Calculations on ZnSiCl6 in R-3 with r²SCAN-L yield a volume per atom of 20.3 Å³/atom.
Calculations on InSe in C2/m (-1% (100) biaxial strain) with optPBE-vdW yield a volume per atom of 28.4 Å³/atom.
Calculations on ordered SnSe0.4Te0.6 in Immm with PET-OMat-S (machine-learned potential) yield a volume per atom of 30.8 Å³/atom.
With PBEsol, we obtain for IrTi7 in Fm-3m a volume per atom of 16.0 Å³/atom.
With PBEsol, we obtain for NiAg2Sn3 in P3m1 a volume per atom of 20.3 Å³/atom.
With PBEsol, we obtain for HfNb3Pt4Si4 in Pm a volume per atom of 15.2 Å³/atom.
With HISS, we obtain for Ti4MoGeSi2 in Imm2 a volume per atom of 14.8 Å³/atom.
In the lab, VB (Cmcm) shows a volume of 9.43 Å³/atom (diffraction). Calculations on CrB-type VB in Cmcm with vdW-DF3-opt2 yield a volume per atom of 9.0 Å³/atom.
With PET-OMAD-S (machine-learned potential), we obtain for Pd5TlSb in P4/mmm a volume per atom of 17.2 Å³/atom.
With HISS+SOC, we obtain for Ba2Cu2BiSb in P-4m2 a volume per atom of 30.2 Å³/atom.
Calculations on V2Pd3Pt3 in Pmmm with SevenNet-0 (machine-learned potential) yield a volume per atom of 14.9 Å³/atom.
As measured, C6H4ClNO2 (P1) at ambient pressure has a volume of 11.08 Å³/atom (90 K, diffraction). Calculations on C6H4ClNO2 in P1 (4 GPa) with r²SCAN+D3(BJ) yield a volume per atom of 9.2 Å³/atom.